| Compound | Symmetry | observed | Functional | Remark | B_0 [GPa] |
|---|---|---|---|---|---|
| InGa2Sb3 | I-4m2 | - | PET-OMat-S (machine-learned potential) | - | 40 |
| GaAlPSb | Pmm2 | - | PBEsol | - | 66 |
| Cd2SnSe3 | P-3m1 | - | PBE | - | 56 |
| BaS2 | C2/c | - | WC | - | 41 |
| Hf2SiN4 | Fd-3m | - | PBEsol | - | 251 |
| ceria (CeO2) | Fm-3m | bulk modulus = 204 GPa (fluorite, 300 K) | vdW-DF-cx+U | - | 197 |
| L12 Ni3Ge | - | - | PET-OMat-S (machine-learned potential) | - | 190 |
| TaWTiN3 | P-62c | - | MACE-MPA-0 (machine-learned potential) | - | 313 |
| wurtzite AlAs | P63mc | AlAs (zincblende, F-43m): bulk modulus = 74 GPa | RPBE | - | 64 |
| MgHgS2 | R3m | - | LDA | - | 63 |
| HgMg3S2Se2 | P3m1 | - | SevenNet-0 (machine-learned potential) | - | 47 |
| LiZnP | F-43m | - | PBEsol | - | 70 |
| BeCd3O4 | I-42m | - | PET-OMat-S (machine-learned potential) | - | 113 |
| Mg3Cd2Zn3Se8 | Cmm2 | - | PET-OMat-S (machine-learned potential) | - | 48 |
| La3ScC | Pm-3m | - | PET-MAD-S 1.6 (machine-learned potential) | - | 38 |
| Cd2SeTe | P3m1 | - | r2SCAN+rVV10 | - | 47 |
| TaVC | P-3m1 | - | MACE-MPA-0 (machine-learned potential) | - | 270 |
| AgCo | P-6m2 | - | EAM (force field) | - | 143 |
| Ga2AlN2Sb | P3m1 | - | SevenNet-0 (machine-learned potential) | doubtful: the cell is unstable against strain in DFT | 62 |
| PtCoGeSi | Pm | - | PET-OMat-S (machine-learned potential) | - | 163 |
| MgCdHgTe3 | P3m1 | - | PET-MAD-S 1.6 (machine-learned potential) | - | 37 |
| Sc2InAlN4 | P2/m | - | PBEsol | - | 212 |
| Sc2Pb2CP2 | P-6m2 | - | PET-OMAD-S (machine-learned potential) | - | 55 |
| Ru2CoNi | P3m1 | - | MACE-MPA-0 (machine-learned potential) | - | 229 |